In experiments on SiC (P63mc), the volume is 10.34 Å³/atom (diffraction).
Q: What does GGA-PBE give for 2H-silicon carbide (started as wurtzite)?
A: The mean atomic volume is 10.5 Å³/atom.

Task: estimate the GGA-PBEsol result for ordered Sn₀.₅Si₄.₅C (Cm).
Answer: mean atomic volume 17.2 Å³/atom

Task: estimate the LDA (VWN) result for TaW3C2 (P63/mmc).
Answer: near-Fermi-level density of states (DOS, window half-width ≈ 0.4 eV) 0.671 states/eV per atom

Q: What does HSE06@PBE give for Cd₃F₂Br₂Cl₂ (Fmmm)?
A: The theoretical direct gap Eg,dir is 3.335 eV.

Q: What does r²SCAN give for Ag₂Cu₃InSn₂ (Pm) (-2% biaxial strain in the (100) plane)?
A: The mean atomic volume is 17.8 Å³/atom.

Task: estimate the GGA-PBEsol result for InAl₂N₃ (Cm).
Answer: theoretical direct gap Eg,dir 1.692 eV

Measurements on Ti (P63/mmc) find a volume of 17.66 Å³/atom (diffraction).
Q: What does PW91 give for face-centered cubic titanium?
A: The mean atomic volume is 17.4 Å³/atom.

Q: What does MACE-MPA-0 (machine-learned potential) give for BaSrHfRuO₆ (F4̄3m)?
A: The E_f is -2.72 eV/atom.

Q: What does GGA-PBE give for Rb2Cs2PCl (R-3m)?
A: The E_f is -0.77 eV/atom.

Experimentally, unstrained CdAs2O6 (P-31m) has a = 4.827, c = 4.866 Å (293 K, diffraction).
Q: What does GGA-PBEsol give for cadmium metaarsenate (CdAs₂O₆) (P3̄1m) (+0.75% biaxial strain in the (0001) plane)?
A: The lattice parameter a is 4.916 Å, the unit cell dimension c is 4.857 Å, the D_calc is 5.852 g/cc, the ⟨dNN⟩ is 1.908 Å, the shortest O–neighbor distance in the first coordination shell is 1.857 Å and the maximum first-shell bond length around oxygen is 1.857 Å.

Q: What does r²SCAN give for MoWGe2 (P21)?
A: The mean atomic volume is 15.4 Å³/atom.

Experiment gives CoPt (P4/mmm) at ambient pressure a volume of 13.34 Å³/atom (diffraction).
Q: What does EAM (force field) give for CoPt (R3̄m) (at 4 GPa)?
A: The mean atomic volume is 12.7 Å³/atom.